Calculated properties

formula	symmetry	system	theory	remark	result	measured
SSc2	P63mc	-	GGA-PBEsol	-	average volume per atom 20 Å3/atom	-
Ni7Pd2	P-31m	-	optPBE-vdW	-	theoretical band gap 0.0 eV	-
Br6LaNaPb	P3	-	HSE06 hybrid DFT	-	theoretical direct band gap 4.612 eV	-
AgF2LiSr2Te2	P-4m2	-	PET-MAD-S 1.6 (machine-learned potential)	-	E_f -2.4 eV atom⁻¹	-
Mo4Nb5	P-3m1	-	PET-OMat-S (machine-learned potential)	-	E_f -0.1 eV atom⁻¹	-
Br2H4O2Pb	C2/m	-	GGA-PBEsol	-	conduction-band effective mass 0.61 m0	-
FePt4Zn	P4/mmm	-	r2SCAN meta-GGA	doubtful: it includes the strain energy of another functional's geometry	E_f -0.4 eV atom⁻¹	-
RuCoCu2Al6	P3m1	-	r2SCAN meta-GGA	-	average DOS within approximately ±0.2 eV of the Fermi level 0.329 states/eV per atom; Voigt–Reuss–Hill shear modulus 83.12 GPa; aggregate Young's modulus Y (VRH) 207.0 GPa; stiffness matrix element C11 238.2 GPa; stiffness matrix element C12 86.71 GPa; stiffness matrix element C13 69.30 GPa	-
tin dioxide (SnO2)	Fd-3m	-	r2SCAN meta-GGA	-	average volume per atom 15 Å3/atom	SnO2 (P42/mnm): volume 11.92 Å³/atom (diffraction)
NaSSeY	R3m	+4.5% shear deformation between [0001] and [1-100]	HSE06 hybrid DFT	-	theoretical band gap 2.9 eV	-
MgNdNi2P2	P-3m1	-	SevenNet-l3i5 (machine-learned potential)	-	average volume per atom 16 Å3/atom	-
Li3S3TaTe	R3m	-	MACE-MPA-0 (machine-learned potential)	-	stiffness matrix element C44 10.63 GPa; ν_VRH 0.266; speed of sound (longitudinal, polycrystalline) 2.884 km s⁻¹; transverse acoustic velocity vT in polycrystalline form 1.628 km s⁻¹; Debye temperature (elastic) 172.4 K	-
BaO8V2Zr	P-3m1	-	GGA-PBEsol	-	average volume per atom 16 Å3/atom	-
lithium metaarsenite (LiAsO2)	P4/nmm	-	HSE06+D3	-	theoretical direct band gap 1.812 eV; median energy of optical excitations 5.055 eV	-
HIrS2	Pmn21	-	rev-vdW-DF2	-	average volume per atom 16 Å3/atom	-
C4H6N4O3S2	P-1	-	DD-r2SCANH	-	theoretical band gap 6.1 eV	-
ordered Mg0.25Hg0.75S	R3m	-	r2SCAN+D4	-	theoretical band gap 0.3 eV	-
AgIr4Pt2Ru	R-3m	lattice parameters set to RuPt2AgCu4 values	r2SCAN meta-GGA	-	mean nearest-neighbour (NN) spacing 2.580 Å; average nearest-neighbor distance at the 8-coordinate Ir site 2.598 Å	-
indium monosulfide (InS)	P63/mmc	at 4 GPa	TASK	-	theoretical direct band gap 2.088 eV	InS (β, orthorhombic) at ambient pressure: smallest direct gap 2.58 eV
CdMg4O6Zn	C2	uniaxial strain ∥ [010]: -1%	HSE06 hybrid DFT	-	unit cell dimension a 5.329 Å; lattice constant b 9.060 Å; c-axis lattice parameter 5.307 Å; ρ_calc 5.119 g/cm3; mean nearest-neighbour (NN) spacing 2.076 Å; shortest bond length from Cd to its first coordination sphere 2.243 Å	-
alpha-MoB2	P6/mmm	-	r2SCAN meta-GGA	-	average volume per atom 9 Å3/atom	volume 8.36 Å³/atom (diffraction)
Ta2Cd	Fmmm	-	HSE06 hybrid DFT	-	average DOS within approximately ±0.2 eV of the Fermi level 0.400 states/eV per atom; mean Fermi speed 6.815 10⁵ m/s	-
GeO8Ti2Zr	I-42m	-	r2SCAN meta-GGA	-	E_f -3.0 eV atom⁻¹	-
Co3NbNi2	P4/mmm	-	GGA-PBEsol	-	theoretical band gap 0.0 eV	-
AlBi2IS4	C2/m	biaxial ε∥ = +2%, (001) plane	r2SCAN meta-GGA	-	longest S–neighbour distance in the first coordination sphere 2.663 Å; out-of-plane strain ε⊥ for the (001) orientation -1.554 %	-
Ru3Ti5	P4/mmm	biaxial ε∥ = +2.4%, (100) plane	r2SCAN meta-GGA	-	average volume per atom 15 Å3/atom	-
inverse Heusler Mn2CoGe	F-43m	-	TM	doubtful	net magnetization 0.8 Bohr magnetons per atom	saturation moment per atom 0.7475 μB (polycrystal, 5 K, SQUID)
As2BaF8	C2/m	-	PET-MAD-S 1.6+D3(BJ) (machine-learned potential)	-	average volume per atom 15 Å3/atom	-
CoC4N2H4Br2	Cmmm	-	PBEsol+DMFT	-	theoretical band gap 1.6 eV	-
Co2MnPdRu2	P4mm	-	SevenNet-l3i5 (machine-learned potential)	not the ground state	E_f 0.1 eV atom⁻¹	-
NiPSbZr2	P63/mmc	biaxial ε∥ = +3.6%, (0001) plane	r2SCAN meta-GGA	-	average DOS within approximately ±0.2 eV of the Fermi level 0.400 states/eV per atom; energy relative to the unstrained structure 22.14 meV/atom; average of the two in-plane principal stresses (tension taken as positive) 5.530 GPa	-
AlLa2O6Sc	C2/m	-	HSE06 hybrid DFT	-	conduction-band effective mass 0.71 m0	-